Computed values

HISS predicts that a (11-20) slab of AlCuAg2Sc4 (R-3m, No. 166) (4.7 Å slab) has a N(E) within ~0.2 eV of EF of 0.761 states/eV per atom.
GFN1-xTB (tight binding) gives V_Si^0 (site 4 of 4) in Si2CGe (Pmc2_1, No. 26) (simulation box of 32 atoms) a N(E) within ~0.4 eV of EF of 0.292 states/eV per atom.
hybrid DFT (HSE06) gives V_Nb^0 (6-fold site) in a sheet of Nb2CSSe (simulation box of 35 atoms) (remark: doubtful) a vacuum work function of 5.4 eV.
DFT (PBEsol) predicts that Pb substituting for Al in Cd4Al6O12Te (I-43m) (1 in 12) has a ΔE_sub of 6.9 eV.
WC predicts that PdHfGe (P31m, No. 157) has a N(E) within ~0.4 eV of EF of 0.402 states/eV per atom.
r2SCAN+SOC predicts that V_Mo^0 (next to 6 Mo and 2 W) in Mo8W (I4/mmm, No. 139) (simulation box of 27 atoms) (remark: doubtful) has a N(E) within ~0.4 eV of EF of 0.629 states/eV per atom.
DFT (r2SCAN) predicts that Ni_Cd in monteponite (cadmium oxide) (1 of 16 replaced) (remark: doubtful: the average over energy may be far from the value at the Fermi level itself, and can even change the other way) has a N(E) within ~0.4 eV of EF of 0.205 states/eV per atom.
AM05 gives Zn3Au2 (Fdd2, No. 43) a calculated bandgap of 0.0 eV.
PBEsol+DMFT gives FeCdC2O6 (R-3, No. 148) a largest long-lived d-shell local moment in the paramagnetic state of 3.858 μB and a largest instantaneous d-shell magnetic moment of 3.877 μB.
hybrid DFT (HSE06) predicts that V_N^0 (site 2 of 4) in ordered Ga1.5Al0.5NSb (P1, No. 1) (pure-element reservoirs, 32-atom supercell) (remark: doubtful: it includes the strain energy of another functional's geometry) has a ΔEf of 1.6 eV.
DFT (r2SCAN) gives As_P in CrMgP2O7 (C2, No. 5) (doped with 25% arsenic) a net magnetic moment of the simulation cell (spin only) of 8 μB and a largest on-site spin moment of 3.363 μB.
SG4 predicts that Nb_i^0 in Ti2NbSi2C5 (P3m1, No. 156) (pure-element reservoirs, 30-atom supercell) (remark: doubtful: it includes the strain energy of another functional's geometry) has a ΔEf of -2.3 eV.
PET-OMat-S (machine-learned potential) gives Ca2BiAs (P4/mmm) a volume of 28 Å³/atom.
DFT (r2SCAN) predicts that a (100) slab of SnNi2Pu2 (P4/mbm, No. 127) (3.5 Å slab) (remark: not the ground state) has a total magnetic moment per atom of 2.2 μB per atom.
HSE12s predicts that Fe_Ni in Al6Cu3Ni2Co (Cmmm, No. 65) (1 of 4 replaced) has a N(E) within ~0.4 eV of EF of 0.199 states/eV per atom and a spin polarization ratio near the Fermi energy of -23.64 %.
Experiment gives PbHfO3 (perovskite, Pbam) a band gap of 3.4 eV (optical measurement). rev-vdW-DF2 gives lead hafnate (R-3, No. 148) a calculated bandgap of 3.0 eV.
r2SCAN+D3(BJ) gives a (11-20) slab of AuBaO2 (P6_3/mmc, No. 194) (6.3 Å slab) (remark: doubtful: a missing or small moment may come from starting with too little spin, or none) a N(E) within ~0.2 eV of EF of 1.691 states/eV per atom.
DFT (PBEsol) predicts that V_Pd^0 in NiPd2Sc (P4/mmm, No. 123) (simulation box of 32 atoms) has a mean outward displacement of first-shell atoms from the defect site of -0.034 angstrom and a displacement d_max of the most displaced host atom of 0.114 angstrom.
DFT (r2SCAN) gives Zn8Cu3Sr3 (Immm, No. 71) a ΔEf of -0.2 eV per atom.
r2SCAN+SOC predicts that Sr2P (Fd-3m, No. 227) has a N(E) within ~0.4 eV of EF of 0.431 states/eV per atom.
HISS gives WNbTa2C2 (P3m1, No. 156) a N(E) within ~0.4 eV of EF of 0.267 states/eV per atom.
hybrid DFT (HSE06) predicts that a (010) slab of ordered Ga0.2Al0.8P0.4Sb0.6 (Cm, No. 8) (8.3 Å slab) has an electron affinity χ of 4.0 eV.
r2SCAN+D3(BJ)-ATM predicts that Ge substituting for Ga (site 2 of 6) in a sheet of Ga6Te5Se (1 in 18) (remark: doubtful) has a ΔE_sub of 1.5 eV.
DFT (PBEsol) predicts that CdHgSSe (P3m1) has a ΔEf of -0.4 eV per atom.